Cr2B3 (space group Cmcm) by PBE => volume 7.8 Å3/atom [experiment: volume = 8.10 Å³/atom (diffraction)]
cubic perovskite barium bismuth oxide by r2SCAN => volume 16.7 Å3/atom [experiment: BaBiO3 (C2/m): volume = 16.35 Å³/atom (diffraction)]
Y2Ir2In (space group Cmmm) by r2SCAN => volume 22.5 Å3/atom
TmTaRu2 (space group Fm-3m) by r2SCAN => volume 16.8 Å3/atom
TlLa5S8 (space group I-4) by r2SCAN => volume 24.7 Å3/atom
Cs2PtSn (space group Cmcm), spin-unpolarized by r2SCAN => volume 44.4 Å3/atom
ZnSi(OH)6 (space group R3) by r2SCAN => volume 7.1 Å3/atom
Ti2RuAl (space group Fm-3m) by r2SCAN => volume 15.1 Å3/atom
HfMo4Ge3 (space group Ima2) by PBE => volume 15.9 Å3/atom
Tm6AuSiN2 (space group R32) by r2SCAN => volume 19.6 Å3/atom
Ti5S8 (space group C2/m) by r2SCAN => volume 18.1 Å3/atom
LaPtCu (space group P63/mmc) by r2SCAN => volume 21.5 Å3/atom
LiBeH3 (space group C2/c) by PBE => volume 7.9 Å3/atom [experiment: LiBeH3 (Pnma): volume = 6.30 Å³/atom (diffraction)]
Mg2ZnN2 (space group I4/mmm) by r2SCAN => volume 15.9 Å3/atom
Hf2Ni2Bi (space group Cmmm) by r2SCAN => volume 18.1 Å3/atom
Nb6InSn (space group F4132) by PBE => volume 18.9 Å3/atom